Calculated properties

MACE-MPA-0 (machine-learned potential) run on Co3IrNb2 (P63/mmc, #194) finished: ΔH_f = -0.27 eV atom⁻¹
DFT-r2SCAN run on AlZnNi4Hf2 (P-3m1, #164) finished: ΔH_f = -0.54 eV atom⁻¹
PBEsol+D3 run on BaSr3Po4 (Pm-3m) finished: ΔH_f = -1.59 eV atom⁻¹
DFT-PBEsol run on keatite (SiO2) (P43212, #96) finished: ΔH_f = -2.85 eV atom⁻¹ [observed: SiO2 (P3221): formation enthalpy = -910.6 kJ/mol (298.15 K, CODATA key value)]
r2SCAN+rVV10 run on Nb2FePtSn2 (I-42d) finished: ΔH_f = -0.38 eV atom⁻¹
PET-OMat-S (machine-learned potential) run on Pt4CoFe5 (Pmmm, #47) finished: ΔH_f = -0.17 eV atom⁻¹
DFT-r2SCAN run on InK4BrCl4 (Cm, #8) finished: ΔH_f = -1.93 eV atom⁻¹
BLYP run on Ge5Si (P21, #4) (remark: doubtful: it includes the strain energy of another functional's geometry) finished: ΔH_f = 0.30 eV atom⁻¹